DFT results

With DFT (LDA), we obtain for Tl3Al (space group P-6m2) a mean Fermi speed of 8.605 10⁵ m/s.
With LAK, we obtain for cubic ordered AcZn$_{0.5}$Hg$_{0.5}$ (space group Fm$\bar{3}$m, no. 225) (remark: doubtful) a mean Fermi speed of 3.879 10⁵ m/s.
Calculations on fcc Hf with LDA (VWN) (remark: doubtful) yield a mean Fermi speed of 4.537 10⁵ m/s.
Calculations on tetragonal MnCo$_3$ (space group P4/mmm, no. 123) with DFT-PBEsol yield a mean Fermi speed of 2.118 10⁵ m/s, a degree of spin polarisation around E$_F$ of -34.13 % and a maximum local spin moment of 2.949 Bohr magnetons. When Co0.75Mn0.25 (alloy, Fm-3m) is measured, the ordered moment is 0.6 μB (for Co, average moment).
Calculations on trigonal WNb$_2$ (space group P$\bar{3}$m1, no. 164) (biaxially strained by +1% in the (0001) plane, cell otherwise fixed) with DFT-PBE (remark: doubtful) yield a mean Fermi speed of 4.598 10⁵ m/s.
With DFT-r2SCAN, we obtain for TiZrGe2 (space group Cmmm) (at 5 GPa) (remark: doubtful) a mean Fermi speed of 3.871 10⁵ m/s.
Calculations on AgPtAu2 (space group P-6m2) with DFT-PBE (remark: doubtful) yield a mean Fermi speed of 8.866 10⁵ m/s.
With DFT-PBE, we obtain for tetragonal NbRu (at a pressure of 20 GPa) a mean Fermi speed of 5.020 10⁵ m/s.
With DFT-PBE, we obtain for LiCuF2 (space group P4/mmm) a mean Fermi speed of 2.025 10⁵ m/s.
With DFT-PBE, we obtain for tetragonal TiCd (space group P4/nmm, no. 129) (remark: doubtful) a mean Fermi speed of 3.351 10⁵ m/s.
Calculations on tetragonal YPtSn$_2$ (space group P4/mmm, no. 123) with WC (remark: doubtful) yield a mean Fermi speed of 6.445 10⁵ m/s.
Calculations on orthorhombic InBi (space group Pmmn, no. 59) ((001) biaxial strain, ε = -3%) with r2SCAN+D4 (remark: doubtful) yield a mean Fermi speed of 10.19 10⁵ m/s.
Calculations on hexagonal InSe (space group P6$_3$/mmc, no. 194) (lattice fixed to that of InTe) with MS2 (remark: doubtful) yield a mean Fermi speed of 4.965 10⁵ m/s.
Calculations on monoclinic Te (space group C2/m, no. 12) with DFT-PBE yield a mean Fermi speed of 6.413 10⁵ m/s.
With DFT-r2SCAN, we obtain for trigonal ordered W$_{0.5}$Mo$_{0.5}$N (space group P3m1, no. 156) ((10$\bar{1}$0) biaxial strain, ε = +2%) (remark: doubtful) a mean Fermi speed of 3.639 10⁵ m/s.
With DFT-PBE, we obtain for rhombohedral CdMnO$_2$ (space group R$\bar{3}$m, no. 166) ((0001) biaxial strain, ε = +0.75%) (remark: not the ground state) a mean Fermi speed of 2.342 10⁵ m/s, a maximum local spin moment of 4.408 Bohr magnetons, a strain energy per atom of 0.777 meV per atom and a mean biaxial stress (tension positive) of 1.536 GPa.